CaAg$_2$Sn (#225) by LDA (VWN)+SOC (remark: doubtful) => mean Fermi speed 8.959 10⁵ m/s
PtSb$_2$ (#58) by r2SCAN (remark: without LO-TO splitting) => highest-frequency Γ mode without LO–TO splitting 204 cm⁻¹ [expt.: PtSb2 (Pa-3): highest zone-centre phonon 202 cm⁻¹ (single crystal, 295 K, far-infrared reflectivity)]
SbGaS3 (R3c) by PBEsol (remark: doubtful: the cell is unstable against strain in DFT) => C11 84.93 GPa, C12 72.66 GPa, C13 26.51 GPa, C33 62.73 GPa, C44 0.63 GPa
Ta$_2$PtCu$_3$ (#166), cell parameters taken from Ta$_2$PtAl$_3$ by PET-MAD-S 1.6 (machine-learned potential) (remark: without LO-TO splitting) => highest-frequency Γ mode without LO–TO splitting 294 cm⁻¹
Ga$_7$P$_6$Sb (#160) by r2SCAN+D4 => calculated VBM–CBM gap 0.26 eV
CdPbSb$_2$ (#122) by PET-OMAD-S (machine-learned potential) => lowest optical phonon frequency at Γ (imaginary shown as negative) 28.89 cm⁻¹
Cu$_2$InGaS$_4$ (#121) by LDA (remark: doubtful: it includes the strain energy of another functional's geometry) => enthalpy of formation -0.62 eV atom⁻¹
MgS$_2$ (#205), biaxial ε$_∥$ = +2%, (001) plane by PBEsol => strain energy E$_s$ 5.915 meV atom⁻¹, mean in-plane stress (negative in compression) 2.480 GPa
GaBr$_2$I (#12), at 4 GPa by rVV10 (remark: without LO-TO splitting) => highest-frequency Γ mode without LO–TO splitting 296 cm⁻¹
PtIr$_2$ (#164) by r2SCAN => mean density of states in a window of roughly ±0.2 eV centred on E$_F$ 1.099 states/eV per atom, mean Fermi speed 4.974 10⁵ m/s, ħω_p (directional average) 8.474 eV, basal-plane Drude plasma energy ħω_p 8.741 eV, intraband plasma energy for polarisation parallel to the c axis 7.914 eV, directionally averaged resistivity–mean free path product 4.586 10⁻¹⁶ Ω m²
MgHg$_2$Zn$_2$Se$_5$ (#44) by HSE06 => calculated VBM–CBM gap 1.10 eV
Ba$_2$Mg$_3$Si (#166) by r2SCAN => mean density of states in a window of roughly ±0.2 eV centred on E$_F$ 0.645 states/eV per atom, ħω_p (directional average) 3.574 eV, basal-plane Drude plasma energy ħω_p 2.946 eV, intraband plasma energy for polarisation parallel to the c axis 4.577 eV, directionally averaged resistivity–mean free path product 21.42 10⁻¹⁶ Ω m², (ρλ)_ab 29.80 10⁻¹⁶ Ω m²
BaPdZnIn (#160), cell parameters taken from BaAuZnIn by PET-OMAD-S (machine-learned potential) (remark: without LO-TO splitting) => highest-frequency Γ mode without LO–TO splitting 167 cm⁻¹
HfTa$_2$Nb$_3$N$_6$ (#187) by PBEsol => bulk modulus B$_0$ 336 GPa
La$_2$GaSi (#26) by r2SCAN+SOC => enthalpy of formation -0.77 eV atom⁻¹
CrMo$_2$Fe$_6$Si$_3$ (#71) by PBEsol => lowest optical phonon frequency at Γ (imaginary shown as negative) 27.61 cm⁻¹